Calculated properties

In2 Mo1 O6 [No. 136] by r2SCAN+rVV10 => G-modulus 72 GPa, modulus of elasticity 191 GPa
Ba2 Hf3 O8 [No. 12], point defect Cl_i by r2SCAN meta-GGA => interstitial chlorine binding energy -1.24 eV, ΔV_rel(Cl_i) 14.6 Å³, change in total magnetization of the cell upon insertion of one Cl atom 1 μB
Zr13Zn2 [P-1], (-111) surface by r2SCAN meta-GGA => surface energy γ 1.82 J/m2
O4 P1 Pr1 [No. 141] by r2SCAN meta-GGA => mean atomic volume 13.4 Å³/atom; vs lab value: O4 P1 Pr1 (P21/c): volume 12.30 Å³/atom (diffraction)
As1 Li1 O6 W1 [No. 33] by DD-r2SCANH with spin-orbit coupling => calculated band gap 5.94 eV
MgO [Fm-3m], interstitial H by the study of a defect (r2SCAN, against HSE06's band edges) => E_form (mid-gap Fermi level, growth conditions favoring the defect) 2.66 eV
rock-salt NbC [Fm-3m], (100) surface by GGA-PBEsol => surface energy γ 1.70 J/m2; vs lab value: NbC (Fm-3m): mean surface energy 2.35 J/m²
δ-Pd2Al3 [P-3m1] by r2SCAN meta-GGA => E_form -0.80 eV/atom
FeZn15Sn16Sb16As16 [P1] by r2SCAN+rVV10 => E_form -0.14 eV/atom
Pd2Te3 [R-3m] by r2SCAN+rVV10 => ρ 8.39 g/cc, formation energy ΔEcp relative to the most competing phases 21 meV atom⁻¹, cohesive energy per atom 3.62 eV/atom, DOS at the Fermi level 0.35 per eV per atom
Hf5 N1 Si3 [No. 193], point defect He_i by r2SCAN meta-GGA => interstitial helium binding energy -3.58 eV, ΔV_rel(He_i) 6.5 Å³, change in total magnetization of the cell upon insertion of one He atom 0.00 μB
Be1 Cd3 Se4 [No. 215], point defect Na_Cd by the study of a defect (r2SCAN+rVV10, against HSE06's band edges, with one trapped carrier's self-interaction removed) => E_form (mid-gap Fermi level, growth conditions favoring the defect) 0.53 eV
Rb2CdO2 [Pbcn] by r2SCAN meta-GGA => ρ 4.94 g/cc, formation energy ΔEcp relative to the most competing phases -23 meV atom⁻¹, cohesive energy per atom 2.90 eV/atom
Lu12 O28 Os1 Ta3 [No. 5] by r2SCAN meta-GGA => ρ 9.77 g/cc, formation energy ΔEcp relative to the most competing phases 10 meV atom⁻¹, cohesive energy per atom 7.22 eV/atom
Au2SbS2 [C2/m], neutral S vacancy by r2SCAN+rVV10 => ΔM_tot per vacancy 0.00 μB
Ni2 O4 Si1 [No. 227] by r2SCAN meta-GGA => ρ 5.35 g/cc, formation energy ΔEcp relative to the most competing phases 4 meV atom⁻¹, cohesive energy per atom 5.58 eV/atom; vs lab value: density 5.348 g/cm³ (γ (spinel), 296 K, X-ray diffraction)
Cu1 Sb1 Se1 [No. 62] by r2SCAN+rVV10 => net spin moment 0.00 μ_B/atom
Mn1 Si2 Zr1 [No. 71] by r2SCAN meta-GGA => G-modulus 111 GPa, modulus of elasticity 262 GPa
Se1 Ta1 Ti1 [No. 129] by r2SCAN+rVV10 (remark: the magnetic order is undecided) => net spin moment 0.00 μ_B/atom
As7 Bi8 S24 Zr1 [No. 1] by r2SCAN+rVV10 => E_form -0.36 eV/atom
Hg1 Se1 Sn1(021) surface [No. 67] by r2SCAN+rVV10 => surface energy γ 0.36 J/m2
CaGeO3 [Cmcm], (111) surface by r2SCAN meta-GGA => surface energy γ 0.97 J/m2
Ca5Sb2Te2 [Cmce], Te vacancy by the study of a defect (r2SCAN+rVV10, against HSE06's band edges) => E_form (mid-gap Fermi level, growth conditions favoring the defect) 1.10 eV
Zr5In3 [P63/mcm] by r2SCAN meta-GGA => site magnetic moment (max.) 0.31 μB, μ0M 0.00 T, Fermi-level spin polarization magnitude 0.00 %, FM stabilisation energy against the most favourable competing order -13 meV per magnetic atom
Cd1 Cu2 S2 Sn1 Te2 [No. 42] by r2SCANh => calculated band gap 0.60 eV
bixbyite In2O3 [No. 206] by HSE06 hybrid DFT => calculated Eg (direct) 2.60 eV, calculated band-gap energy (incl. SOC) 2.59 eV; vs lab value: band gap 2.7 eV (cubic bixbyite, single crystal, photoemission), band gap 2.8 eV (indirect)
Fe21Al2B6 [Fm-3m], double counting: fixed, kelvin: 600 by r2SCAN+DMFT at 600 K with a fixed double counting => percentage of magnetic-ion-derived states at the poorer edge of the DMFT gap Eg, reported as 0 if Eg is zero or set by a wide band 0.00 %
Ca1 Ga2 O4 [No. 14] by r2SCAN meta-GGA => net spin moment 0.00 μ_B/atom
Ca1 Ge1 Pt3 [No. 99] by r2SCAN meta-GGA => E_form -0.84 eV/atom
WC-type CrC(10-10) surface, without spin polarization by r2SCAN meta-GGA => surface energy γ 2.84 J/m2
stannite Cu2HgSnSe4 [No. 121], point defect H_i by the study of a defect in HSE06 (with r2SCAN's lattice and size correction) => HSE06 ΔE_form(H_i, q = +1) at the top of the valence band with the chemical potential taken from H2 gas 1.05 eV
S2 Ta3 Te4 [No. 12] by r2SCAN meta-GGA => E_form -0.68 eV/atom